Calculated properties

Cu6Te2SSe3 [#156] by DFT (PBEsol) => volume 20.1 Å³/atom
Cd2ZnS2Se [Imm2] by DFT (PBE) => volume 25.2 Å³/atom
InN [F-43m] by PBE+D3 => volume 16.2 Å³/atom; vs expt.: InN (P63mc): volume = 15.39 Å³/atom (diffraction)
CrVB4 [#71] by DFT (PBEsol) => volume 7.5 Å³/atom
C49 TiSi2 [Cmcm] by DFT (PBE) => volume 14.3 Å³/atom; vs expt.: TiSi2 (Fddd): volume = 14.14 Å³/atom (diffraction)
TaNb2TiO8 [#6] by DFT (PBEsol) => volume 11.4 Å³/atom
Ti5NiBSi2 [Amm2] by DFT (PBEsol) => volume 13.5 Å³/atom
ordered Si0.5Ge0.5 [#156] by DFT (PBE) => volume 22.1 Å³/atom
ordered Hf0.5Zr0.5S2 [#12] by PBE+D3(BJ) => volume 21.6 Å³/atom
Al4YLa [#119] by DFT (PBE) => volume 21.5 Å³/atom
Si2COS [#9] by SevenNet-l3i5 (machine-learned potential) => volume 16.4 Å³/atom
ordered Sn0.125Si0.375Ge0.5 [#8] by r2SCAN meta-GGA => volume 23.1 Å³/atom
Ti2CaBaO6 [#121] by DFT-LDA => volume 11.6 Å³/atom
GaB3Sb2P2 [Cmm2] by DFT-LDA => volume 16.3 Å³/atom
TiHfGe2Si2 [#22] by DFT (PBE) => volume 16.2 Å³/atom
AlWN2 [#8] by PET-OMat-S (machine-learned potential) => volume 9.7 Å³/atom
CoMnTaSc [#99] by r2SCAN meta-GGA => volume 14.6 Å³/atom
PtSeTe [#164] by PET-OMAD-S (machine-learned potential) => volume 21.9 Å³/atom
ZnCdGe2O6 [#146] by MACE-MPA-0 (machine-learned potential) => volume 11.1 Å³/atom
ZnBaOS [#63] by DFT (PBEsol) => volume 19.1 Å³/atom; vs expt.: volume = 19.47 Å³/atom (240 K, diffraction)
Ir by DFT-LDA => volume 13.9 Å³/atom; vs expt.: volume = 14.15 Å³/atom (diffraction)
W2NbS4Se2 [#8] by PBE+D3(BJ) => volume 18.4 Å³/atom
WZnSr2O6 [#14] by DFT (PBE) => volume 13.0 Å³/atom; vs expt.: volume = 12.52 Å³/atom (diffraction)
InSbGaAl2As5 [#8] by DFT (PBEsol) => volume 25.1 Å³/atom